Calculated properties

WMoSi4 (space group I41/amd) / GGA-PBEsol / volume: 13 Å³/atom
R-niobia (space group C2/m, #12) / MACE-MPA-0 (machine-learned potential) / volume: 15 Å³/atom [experimental value: volume = 14.64 Å³/atom (diffraction)]
monoclinic Ti2ZrHfO8 (space group Pm, #6) / GGA-PBEsol / volume: 11 Å³/atom
MnNiAs2O6 (space group R3m) / LDA / volume: 11 Å³/atom
monoclinic MoSnSe2S2 (space group Pm, #6) / PBE+D3(BJ) / volume: 21 Å³/atom
cubic AlB3P4 (space group P-43m, #215) / GGA-PBE / volume: 14 Å³/atom
orthorhombic RhTaTe4 (space group Pmn21, #31) / PBE+D3(BJ) / volume: 25 Å³/atom
tetragonal Co2Sb (space group P4/nmm, #129) / GGA-PBEsol / volume: 14 Å³/atom
monoclinic BiCdS2Br (space group C2/m, #12) / GGA-PBE / volume: 26 Å³/atom [experimental value: volume = 24.94 Å³/atom (293 K, diffraction)]
ScInN2 (space group C2/m) / PET-OMat-S+D3(BJ) (machine-learned potential) / volume: 12 Å³/atom
Pb2HfSnO6 (space group Pmm2) / GGA-PBE / volume: 14 Å³/atom
tetragonal CdMgO2 (space group P4/mmm, #123) / GGA-PBEsol / volume: 12 Å³/atom